Simulation summary

Calculations on K2Ra2V3F12 (P3m1) with r2SCAN+U yield a formation enthalpy of -3.35 eV atom⁻¹. Experiment gives NbN (phase not stated) a formation enthalpy of -246.86 kJ/mol (298 K). With r2SCAN, we obtain for NbN (F-43m) a formation enthalpy of -1.15 eV atom⁻¹. With HSEsol, we obtain for NaLiGa2Te4 (I222) a formation enthalpy of -0.66 eV atom⁻¹. With r2SCAN+rVV10, we obtain for Rb2KTlTe4 (Pm) a formation enthalpy of -0.83 eV atom⁻¹. With PBE, we obtain for Cs3AgS (Pm-3m) a formation enthalpy of -0.51 eV atom⁻¹. Calculations on Ca5CdSn3 (Cmcm) with r2SCAN yield a formation enthalpy of -0.54 eV atom⁻¹. Calculations on Fe2ZnP2 (P-4m2) with r2SCAN+rVV10 yield a formation enthalpy of -0.18 eV atom⁻¹. Calculations on NaNbB2O6 (C2/c) with r2SCAN yield a formation enthalpy of -2.58 eV atom⁻¹. Calculations on double perovskite Ca2FeOsO6 with r2SCAN yield a formation enthalpy of -2.25 eV atom⁻¹. With r2SCAN, we obtain for NaMn3O4 (Pc) a formation enthalpy of -1.87 eV atom⁻¹. In the lab, Ba(N3)2 (P21/m) shows a formation enthalpy of -5.3 kcal/mol. With r2SCAN, we obtain for Ba(N3)2 (Fddd) a formation enthalpy of -0.23 eV atom⁻¹. Calculations on Li3Fe2O5 (C2/m) with r2SCAN+U yield a formation enthalpy of -1.87 eV atom⁻¹. With r2SCAN, we obtain for NaAgO2 (C2/c) a formation enthalpy of -0.75 eV atom⁻¹. Calculations on Rb2HfIrO6 (Fm-3m) with r2SCAN yield a formation enthalpy of -1.99 eV atom⁻¹. Experiment gives TlAgTe2 (I-4m2) a formation enthalpy of -62.1 kJ/mol, or -0.1609 eV/atom (298 K, EMF). With HSE06, we obtain for chalcopyrite TlAgTe2 a formation enthalpy of -0.21 eV atom⁻¹. Calculations on AgMn2F5 (Imm2) with r2SCAN+U yield a formation enthalpy of -2.48 eV atom⁻¹.